DFT results

HSE06 predicts that CoPtNi2 (I-4m2) has an average DOS within approximately ±0.2 eV of the Fermi level of 0.473 states/eV per atom, an electron spin polarization in an energy window around EF of -60.16 % and a highest spin magnetic moment among all atomic sites of 2.254 μ_B.
r2SCAN gives CeTiGe (I4/mmm, no. 139) an average DOS within approximately ±0.2 eV of the Fermi level of 2.033 states/eV per atom, an electron spin polarization in an energy window around EF of 73.99 % and a highest spin magnetic moment among all atomic sites of 0.831 μ_B.
HISS+SOC gives NbNi4Al5 (P4/mmm, no. 123) an average DOS within approximately ±0.2 eV of the Fermi level of 0.257 states/eV per atom.
MVS gives Ti4C2SbP (P-6m2, no. 187) an average DOS within approximately ±0.2 eV of the Fermi level of 0.471 states/eV per atom.
rVV10 predicts that TaMoS3Se (Cm, no. 8) has an average DOS within approximately ±0.2 eV of the Fermi level of 0.552 states/eV per atom, a G_Hill of 32.37 GPa, a Young's modulus (Voigt–Reuss–Hill average) of 80.90 GPa and a ν (Hill average) of 0.250.
PBEsol gives Nb5Cr4Al (P4/mmm, no. 123) an average DOS within approximately ±0.2 eV of the Fermi level of 0.774 states/eV per atom, a G_Hill of 54.15 GPa, a Young's modulus (Voigt–Reuss–Hill average) of 149.0 GPa, an elastic stiffness constant C11 of 324.7 GPa, an elastic stiffness constant C12 of 128.2 GPa and an elastic stiffness constant C13 of 154.0 GPa.
TM gives the (110) surface of NiAgAl2 (P4/mmm) (12.3 Å film) an average DOS within approximately ±0.2 eV of the Fermi level of 0.279 states/eV per atom.
BLYP gives Mg2Si(100) surface (P4/nmm, no. 129) (film 6.2 angstroms in thickness) (remark: doubtful) an average DOS within approximately ±0.2 eV of the Fermi level of 0.662 states/eV per atom.
r2SCAN+SOC gives Ca2LaN2 (R-3m, no. 166) an average DOS within approximately ±0.2 eV of the Fermi level of 0.159 states/eV per atom.
PBEsol+D3(BJ) gives SrMgZn (P4/nmm, no. 129) an average DOS within approximately ±0.2 eV of the Fermi level of 0.698 states/eV per atom.
PBEsol gives CoPt3Ni2(100) surface (C2/m, no. 12) (film 19.4 angstroms in thickness) an average DOS within approximately ±0.2 eV of the Fermi level of 1.346 states/eV per atom, an electron spin polarization in an energy window around EF of -59.86 % and a highest spin magnetic moment among all atomic sites of 1.976 μ_B.
When BaNd2CoO5 (Immm) is measured, the ordered moment is 3.08 μB (for Co, 1.5 K, neutron powder diffraction). PBEsol+U gives BaNd2CoO5 (Immm, no. 71) an average DOS within approximately ±0.2 eV of the Fermi level of 0.198 states/eV per atom, an electron spin polarization in an energy window around EF of -46.64 % and a highest spin magnetic moment among all atomic sites of 2.856 μ_B.
r2SCAN predicts that Ir3RhAl4(100) surface (I4/mmm, no. 139) (film 4.2 angstroms in thickness) has an average DOS within approximately ±0.2 eV of the Fermi level of 0.648 states/eV per atom.
HSE06 gives HfRhAs(001) surface (Pnma, no. 62) (film 11.3 angstroms in thickness) an average DOS within approximately ±0.2 eV of the Fermi level of 0.234 states/eV per atom.
HSE06 gives Ti5Se4(101) surface (I4/m, no. 87) (film 12.9 angstroms in thickness) an average DOS within approximately ±0.2 eV of the Fermi level of 0.527 states/eV per atom.
MS-B86bl predicts that Sn3Se4 (C2/m, no. 12) has an average DOS within approximately ±0.2 eV of the Fermi level of 0.394 states/eV per atom.
r2SCAN gives Mn2Co3Si(010) surface (Cmmm, no. 65) (film 11.9 angstroms in thickness) an average DOS within approximately ±0.2 eV of the Fermi level of 0.399 states/eV per atom, an electron spin polarization in an energy window around EF of 42.77 % and a highest spin magnetic moment among all atomic sites of 3.731 μ_B.
PBEsol gives Y3Au5 (P-62m, no. 189) an average DOS within approximately ±0.2 eV of the Fermi level of 0.602 states/eV per atom, a G_Hill of 36.27 GPa, a Young's modulus (Voigt–Reuss–Hill average) of 97.59 GPa, an elastic stiffness constant C11 of 163.5 GPa, an elastic stiffness constant C12 of 91.04 GPa and an elastic stiffness constant C13 of 78.78 GPa.
r2SCAN predicts that YNiSn(10-10) surface (P-62m, no. 189) (film 18.7 angstroms in thickness) has an average DOS within approximately ±0.2 eV of the Fermi level of 0.533 states/eV per atom.
HSE06 gives La3ZnAl3Si2(10-10) surface (P-62m, no. 189) (film 6.2 angstroms in thickness) an average DOS within approximately ±0.2 eV of the Fermi level of 0.318 states/eV per atom.
HSE06 gives Sc6Sn2O(0001) surface (P-3m1, no. 164) (film 5.1 angstroms in thickness) an average DOS within approximately ±0.2 eV of the Fermi level of 0.554 states/eV per atom.
GAM gives NaSmSe2 (R-3m, no. 166) an average DOS within approximately ±0.2 eV of the Fermi level of 2.687 states/eV per atom, an average Fermi velocity of 0.526 10⁵ m/s, an electron spin polarization in an energy window around EF of 98.38 % and a highest spin magnetic moment among all atomic sites of 5.516 μ_B.
r2SCAN predicts that NiBi4(100) surface (P4/nbm, no. 125) (film 9.7 angstroms in thickness) has an average DOS within approximately ±0.2 eV of the Fermi level of 0.503 states/eV per atom.
PBEsol predicts that Sc2AsS(11-20) surface (R-3m, no. 166) (film 13.1 angstroms in thickness) has an average DOS within approximately ±0.2 eV of the Fermi level of 0.498 states/eV per atom.
HSE06 gives Sc3RhGa3Si2 (P-62m, no. 189) an average DOS within approximately ±0.2 eV of the Fermi level of 0.220 states/eV per atom.
BEEF-vdW predicts that Sc5SnBi4(110) surface (I4/m, no. 87) (film 19.8 angstroms in thickness) has an average DOS within approximately ±0.2 eV of the Fermi level of 0.395 states/eV per atom.
r2SCAN+rVV10+SOC gives Sc4RhInGa2(11-20) surface (R-3m, no. 166) (film 4.7 angstroms in thickness) an average DOS within approximately ±0.2 eV of the Fermi level of 0.896 states/eV per atom.
HSE06 predicts that MnPt6Ni5(001) surface (P2/m, no. 10) (film 12.9 angstroms in thickness) has an average DOS within approximately ±0.2 eV of the Fermi level of 0.278 states/eV per atom, an electron spin polarization in an energy window around EF of -4.00 % and a highest spin magnetic moment among all atomic sites of 4.184 μ_B.
r2SCAN gives the (110) surface of Zr2Ta3C5 (I4/mmm) (9.1 Å film) an average DOS within approximately ±0.2 eV of the Fermi level of 0.225 states/eV per atom.
HISS gives TiNiSb(110) surface (F-43m, no. 216) (film 8.3 angstroms in thickness) an average DOS within approximately ±0.2 eV of the Fermi level of 0.334 states/eV per atom.
HSE06 gives Cr2Mn(0001) surface (P-3m1, no. 164) (film 12.2 angstroms in thickness) (remark: doubtful) an average DOS within approximately ±0.2 eV of the Fermi level of 0.532 states/eV per atom.
mBEEF gives LaAgAl4Ge2 (R-3m) an average DOS within approximately ±0.2 eV of the Fermi level of 0.221 states/eV per atom.